Calculated properties

Br2Se2Ti in No. 12 | r²SCAN+D3(BJ) (remark: without LO-TO splitting) | highest phonon wavenumber at q = 0 (without LO–TO splitting): 347 1/cm
BaGeZn in No. 194 | r2SCAN | density ρ: 5.516 g cm⁻³ | average nearest-neighbor distance ⟨dNN⟩: 2.881 Å | lattice parameter a: 4.424 Å | lattice parameter c: 9.781 Å | ⟨d⟩ from the Zn site to its 3 NNs: 2.554 Å; vs experimental value: a = 4.47, c = 9.62 Å (XRD)
AgPS in No. 62 | LDA (remark: without LO-TO splitting) | highest phonon wavenumber at q = 0 (without LO–TO splitting): 503 1/cm
BrCl3CsOTa in No. 1 | r2SCAN | formation enthalpy: -2.07 eV/atom
K2Li2Se4Zr in No. 12 | r2SCAN (remark: without LO-TO splitting) | highest phonon wavenumber at q = 0 (without LO–TO splitting): 422 1/cm
Co2Ga2Sr in No. 139 | HSE06 | formation enthalpy: 0.01 eV/atom
Ba2TaO4 in I4/mmm | SevenNet-0 (machine-learned potential) | cell volume per atom: 16.7 A^3/atom
CoGaRuTi in No. 216, at 4 gigapascals | r2SCAN | cell volume per atom: 12.7 A^3/atom
CaGa3LiRu in No. 160 | HSE06 | DOS within ~0.2 eV of EF: 0.459 states/eV per atom | arithmetic mean of the Voigt and Reuss shear moduli: 35.87 GPa | E_VRH: 94.15 GPa | elastic constant C11: 128.6 GPa | elastic constant C12: 51.03 GPa | elastic constant C13: 55.43 GPa
CaI6MgV in No. 149, (0001) biaxial strain, ε = -1% | r²SCAN+rVV10 | highest spin magnetic moment among all atomic sites: 2.649 μ_B
CuPt-type AsGa2Sb, +3% equibiaxial strain in (0001), other strain components zero | PET-MAD-S 1.6 (machine-learned potential) | strain energy: 18.61 meV/atom | average in-plane stress (tensile positive): 3.607 GPa
BeH2 in I-42d, -3.6% uniaxial strain along [100], other dimensions held | r2SCAN | average nearest-neighbor distance ⟨dNN⟩: 1.421 Å | shortest H–neighbor distance in the first coordination shell: 1.419 Å | distance from H to its farthest first-shell neighbor: 1.426 Å
AlFeIrTa in No. 216 | r2SCAN (remark: without LO-TO splitting) | highest phonon wavenumber at q = 0 (without LO–TO splitting): 304 1/cm
nickel disilicide in No. 64 | r2SCAN | lattice parameter a: 10.12 Å | b: 5.472 Å | lattice parameter c: 5.474 Å | density ρ: 5.034 g cm⁻³ | average nearest-neighbor distance ⟨dNN⟩: 2.343 Å; vs experimental value: NiSi2 (C1 (CaF2 type), Fm-3m): density = 4.84 g/cm³
InLuO8Sb2 in No. 8 | r²SCAN+D3(BJ)-ATM (remark: doubtful: it includes the strain energy of another functional's geometry) | formation enthalpy: -2.05 eV/atom
SSe3SnTa in No. 156 | r²SCAN+D3(BJ)-ATM | cell volume per atom: 23.7 A^3/atom